Simulation summary

crystal & space group & system & method & remark & result & experimental value \\
\hline
beta-MoSi$_{2}$ & P6$_{2}$22, hexagonal & - & PBE & - & G$_{Hill}$ 149.6 GPa; aggregate Young's modulus Y (VRH) 361.5 GPa; elastic stiffness c11 404.9 GPa; elastic stiffness c12 72.87 GPa; elastic stiffness c13 124.0 GPa; elastic stiffness c33 414.5 GPa & MoSi2 (I4/mmm): Young's modulus = 440 GPa (at room temperature); MoSi2 (tetragonal, I4/mmm): shear modulus = 162.9 GPa (298 K, about 95% dense, 5.966 g/cc) \\
monoclinic NbSnS$_{2}$Se$_{2}$ & Cm, monoclinic & under +5.4% shear between [010] and [100] & PBE+D3(BJ) & - & D(E) averaged from about 0.2 eV below to about 0.2 eV above E$_{F}$ 0.355 states/eV per atom; E$_{strained}$ − E$_{unstrained}$ 4.107 meV per atom; τ 1.260 GPa & - \\
rhombohedral NaBiTi$_{2}$O$_{6}$ & R3, rhombohedral & - & LDA & doubtful: it includes the strain energy of another functional's geometry & relative total energy (P4/mmm phase taken as zero) -45.27 meV per atom & - \\
trigonal MnRuCo$_{2}$Pb$_{2}$ & P$\bar{3}$m1, trigonal & [1$\bar{1}$00] axis strained uniaxially by +1.5% & PBE & - & net magnetization 0.9 Bohr magnetons per atom & - \\
InCu7O4 & C2/m & - & PBE & - & electron effective mass 0.22 m_0 & - \\
orthorhombic ordered LiCl$_{0.5}$I$_{0.5}$ & Amm2, orthorhombic & fixed In$_{2}$ClI cell & rev-vdW-DF2 & doubtful & orientationally averaged effective hole mass (harmonic average) 1.454 m_0 & - \\
tetragonal Sr$_{2}$NiTeO$_{6}$ & I4/m, tetragonal & - & PBEsol & not the ground state & net magnetization 0.2 Bohr magnetons per atom & - \\
trigonal InBSb$_{2}$ & P3m1, trigonal & - & PBEsol & - & D$_{calc}$ 6.057 g/cm³; mean nearest-neighbour distance 2.429 Å; lattice parameter along the a axis 4.043 Å; c lattice constant 7.149 Å; average B-site bond length (4 nearest neighbors) 2.390 Å & - \\
orthorhombic Co$_{3}$NiSi$_{8}$ & Cmmm, orthorhombic & - & LDA & - & atomic volume 12 Å^3/atom & - \\
rhombohedral ZrTaCN & R3m, rhombohedral & - & PET-OMAD-S (machine-learned potential) & - & atomic volume 11 Å^3/atom & - \\
trigonal TiSnS$_{4}$ & P$\bar{3}$m1, trigonal & - & PET-OMat-S+D3(BJ) (machine-learned potential) & - & atomic volume 21 Å^3/atom & - \\
trigonal InBNSb & P3m1, trigonal & - & PBEsol & - & D(E) averaged from about 0.2 eV below to about 0.2 eV above E$_{F}$ 0.137 states/eV per atom & - \\